crystal  space group  method  average volume per atom [A^3/atom]  experiment
Cs2NaRhI6  Fm-3m, #225  r²SCAN+rVV10  38.7  -
KBaRuH7  P-421m, #113  r2SCAN  14.2  -
Rb2SnI6  P21/c, #14  r²SCAN+rVV10  41.8  Rb2SnI6 (Fm-3m): volume 43.36 Å³/atom (diffraction)
LiMgCu  I4mm  r2SCAN  15.5  -
cristobalite-type BPO4  -  PBE  11.0  volume 10.38 Å³/atom (diffraction)
ScICl3  C2/m, #12  r²SCAN+rVV10  33.6  -
Ca2MgMn2As2O2  R-3m, #166  r2SCAN  16.0  -
CsRu2O5(OH)  Cc, #9  r2SCAN  13.5  -